portlandite (Ca(OH)2): theory against experiment

C13
- calculated, vdW-DF3-opt2: 13.9 GPa
- calculated, DFT (PBE): 5.4 GPa
- calculated, B3LYP: 3.5 GPa
- calculated, PBE0: 5.4 GPa
- calculated, revPBE: 0.1 GPa
- calculated, BEEF-vdW: 4.8 GPa
- calculated, DFT-LDA: 20.9 GPa
- calculated, optB86b-vdW: 13.3 GPa
- calculated, BLYP: 2.5 GPa
- calculated, DFT (PBEsol): 12.1 GPa
- calculated, vdW-DF2: 10.4 GPa
- calculated, revPBE+D3: 15.2 GPa
- calculated, DFT (r2SCAN): 12.1 GPa
- calculated, rev-vdW-DF2: 11.6 GPa
- experiment: 8.9 GPa (single crystal, Brillouin scattering)
- experiment: 8.4 GPa (single crystal, Brillouin scattering)

Longitudinal speed of sound
- calculated, r2SCAN+rVV10: 5.73 km/s
- experiment: 5.15 km/s (single crystal, Brillouin scattering)

Highest zone-center phonon (calculated without LO-TO splitting)
- calculated, PET-OMat, harmonic, on a structure that the potential relaxed and DFT didn't: 3738 cm⁻¹
- calculated, DFT (PBE): 3703 cm⁻¹
- calculated, DFT (PBEsol): 3660 cm⁻¹
- calculated, r2SCANh: 3855 cm⁻¹
- calculated, DFT-LDA: 3626 cm⁻¹
- calculated, PET-MAD, harmonic, on a structure that the potential relaxed and DFT didn't: 3828 cm⁻¹
- calculated, BEEF-vdW: 3779 cm⁻¹
- calculated, revPBE: 3743 cm⁻¹
- calculated, BLYP: 3694 cm⁻¹
- calculated, DFT (r2SCAN): 3804 cm⁻¹
- calculated, r2SCAN+rVV10: 3790 cm⁻¹
- calculated, PBE0: 3874 cm⁻¹
- calculated, hybrid DFT (HSE06): 3875 cm⁻¹
- calculated, MS2: 3739 cm⁻¹
- experiment: 3637 cm⁻¹ (portlandite, powder, FTIR)
- experiment: 3645 cm⁻¹ (brucite type, powder, infrared spectroscopy)

Poisson's ratio
- calculated, r2SCAN+D3: 0.255
- calculated, DFT (r2SCAN): 0.249
- calculated, BEEF-vdW: 0.213
- calculated, DFT (PBE): 0.238
- calculated, BLYP: 0.225
- calculated, SCAN: 0.212
- calculated, PBE0: 0.228
- calculated, revTPSS: 0.231
- calculated, vdW-DF2: 0.243
- calculated, RPBE: 0.183
- calculated, DFT-LDA: 0.284
- calculated, r2SCANh: 0.246
- calculated, DFT (PBEsol): 0.267
- calculated, r2SCAN+D4: 0.252
- experiment: 0.23 (single crystal, Brillouin scattering)
- experiment: 0.225 (portlandite, polycrystal average from single-crystal elastic constants, Brillouin spectroscopy)

C66
- calculated, vdW-DF-cx: 36.4 GPa
- calculated, BEEF-vdW: 32.6 GPa
- calculated, LAK: 39.3 GPa
- calculated, DFT-LDA: 39.2 GPa
- calculated, SCAN: 43.6 GPa
- calculated, DFT (PBE): 33.7 GPa
- calculated, HSE06+D3: 38.6 GPa
- calculated, DFT (r2SCAN): 37 GPa
- calculated, optB88-vdW: 36.5 GPa
- calculated, vdW-DF3-opt2: 37.1 GPa
- calculated, DFT (PBEsol): 36.1 GPa
- calculated, PBE0: 35.8 GPa
- calculated, r2SCAN+D4: 37.9 GPa
- calculated, r2SCAN+rVV10: 38.1 GPa
- experiment: 35 GPa (portlandite, single crystal, Brillouin spectroscopy)
- experiment: 31.55 GPa (portlandite)
- experiment: 36.3 GPa (single crystal, Brillouin scattering)

Cohesive energy
- calculated, AFQMC, on the r2SCAN+rVV10 structure: 4.46 eV/atom
- calculated, DFT (PBE): 4.42 eV/atom
- calculated, DFT (r2SCAN): 4.5 eV/atom
- calculated, diffusion Monte Carlo, on the r2SCAN+rVV10 structure: 4.47 eV/atom
- calculated, AFQMC: 4.457 eV/atom
- calculated, r2SCAN+rVV10: 4.57 eV/atom
- calculated, RPA, on the r2SCAN+rVV10 structure: 4.24 eV/atom
- experiment: 2097.9 kJ/mol, or 4.3487 eV per atom (298 K, enthalpy of atomisation at 298.15 K)

C11
- calculated, vdW-DF2: 100 GPa
- calculated, DFT (PBEsol): 107 GPa
- calculated, revTPSS: 99.2 GPa
- calculated, revPBE+D3: 104 GPa
- calculated, DFT (r2SCAN): 108 GPa
- calculated, r2SCAN+D4: 112 GPa
- calculated, DFT (PBE): 96.7 GPa
- calculated, RPBE: 79.2 GPa
- calculated, DFT-LDA: 120.1 GPa
- calculated, PBE0: 103 GPa
- calculated, r2SCANh: 110 GPa
- calculated, r2SCAN+rVV10: 113 GPa
- calculated, BEEF-vdW: 91.1 GPa
- calculated, r2SCAN0: 112 GPa
- experiment: 102 GPa (portlandite, single crystal, Brillouin spectroscopy)
- experiment: 99.28 GPa (portlandite)

Transverse speed of sound
- calculated, r2SCAN+rVV10: 3.28 km/s
- experiment: 3.05 km/s (single crystal, Brillouin scattering)
- experiment: 3.08 km/s (single crystal, Brillouin scattering)

Formation energy
- calculated, DFT-LDA: -2.16 eV/atom
- calculated, DFT (PBE): -1.885 eV/atom
- calculated, MS2: -1.892 eV/atom
- calculated, DFT (r2SCAN): -2.018 eV/atom
- calculated, vdW-DF-cx: -2.022 eV/atom
- calculated, hybrid DFT (HSE06): -1.943 eV/atom
- calculated, PBE0: -1.952 eV/atom
- calculated, HSEsol: -2.003 eV/atom
- calculated, BEEF-vdW: -1.901 eV/atom
- calculated, PET-OMat (a learned potential that was trained on PBE), at its own relaxed structure and not DFT's: -1.888 eV/atom
- calculated, DFT (PBEsol): -1.954 eV/atom
- calculated, MACE-MPA-0 (a learned potential that was trained on PBE), at its own relaxed structure and not DFT's: -1.849 eV/atom
- calculated, PET-OMATPES (a learned potential that was trained on r2SCAN), at its own relaxed structure and not DFT's: -1.998 eV/atom
- calculated, rVV10: -2.011 eV/atom
- experiment: -236 kcal/mol, or -2.047 eV/atom (formation enthalpy, 291 K)
- experiment: -985 kJ/mol, or -2.04 eV/atom (formation enthalpy, trigonal)
- experiment: -986.1 kJ/mol, or -2.044 eV/atom (formation enthalpy, 298.15 K, assessed experimental reference value)
- experiment: -985.2 kJ/mol, or -2.042 eV/atom (formation enthalpy, portlandite, 298.15 K)

Shear modulus
- calculated, PBE0: 19.1 GPa
- calculated, vdW-DF3-opt2: 23.6 GPa
- calculated, DFT-LDA: 25.56 GPa
- calculated, DFT (PBEsol): 21.3 GPa
- calculated, MS2: 20.2 GPa
- calculated, optB88-vdW: 23.4 GPa
- calculated, revPBE: 11.8 GPa
- calculated, r2SCAN+rVV10: 25.2 GPa
- calculated, DFT (PBE): 17.5 GPa
- calculated, B3LYP: 16.7 GPa
- calculated, r2SCAN+D4: 24.2 GPa
- calculated, DFT (r2SCAN): 22.8 GPa
- calculated, rVV10: 23.2 GPa
- calculated, vdW-DF2: 20.4 GPa
- experiment: 20.9 GPa (single crystal, Brillouin scattering)
- experiment: 21.2 GPa (single crystal, Brillouin scattering)